crystal & symmetry & case & theory & remark & result & experiment \\
\hline
TaTiN$_2$ & P-6m2, No. 187 & under an applied pressure of 4 GPa & SCAN & - & mean density of states in a window of roughly ±0.2 eV centred on E$_F$ 0.416 states/eV per atom; Fermi velocity averaged over the Fermi surface 4.008 10⁵ m/s & - \\
In$_3$Sc$_4$N$_7$ & R-3m, No. 166 & (0001) biaxial strain, ε = +2% & PET-OMAD-S (machine-learned potential) & - & strain energy E$_s$ 11.87 meV per atom; average of the two in-plane principal stresses (tension taken as positive) 7.838 GPa & - \\
MoReSe4 & P-6m2 & - & PBE+D3(BJ) & - & formation energy from the elements -0.39 eV per atom & - \\
Bi2Te3 & - & sheet & r²SCAN+D3(BJ) & - & electron affinity χ 4.09 eV & - \\
cubic BAs & F-43m, No. 216 & - & HSE06@PBE & - & calculated smallest direct gap 4.101 eV & smallest direct gap 4.12 eV (zinc blende, 300 K, spectroscopic ellipsometry) \\
Hg$_2$PbSSe$_2$ & P-3m1, No. 164 & - & r²SCAN+rVV10 & - & atomic volume 24.0 A^3/atom & - \\
Bi2SSeTe & - & sheet, -1.5% biaxial strain in its plane & HSE03 & doubtful & electron affinity χ 4.35 eV & - \\
PtPbAs$_2$ & R3m, No. 160 & under an applied pressure of 4 GPa & PBE & - & mean density of states in a window of roughly ±0.2 eV centred on E$_F$ 0.459 states/eV per atom; Fermi velocity averaged over the Fermi surface 5.952 10⁵ m/s & - \\